{"compound": "cubic elemental lithium", "space_group": "Im-3m", "method": "SevenNet-0 (machine-learned potential)", "volume [Å³ per atom]": 20, "observed": "volume 21.61 Å³/atom (293 K, diffraction)"}
{"compound": "epsilon-FeSi", "space_group": "P213", "system": "+0.8% biaxial strain in the (001) plane", "method": "r²SCAN", "volume [Å³ per atom]": 11}
{"compound": "AlGa2N3", "space_group": "Cmcm", "method": "rev-vdW-DF2", "volume [Å³ per atom]": 11}
{"compound": "hexagonal CoMg", "space_group": "P-6m2", "method": "PBEsol", "volume [Å³ per atom]": 14, "observed": "CoMg (Fd-3m): volume 15.57 Å³/atom (diffraction)"}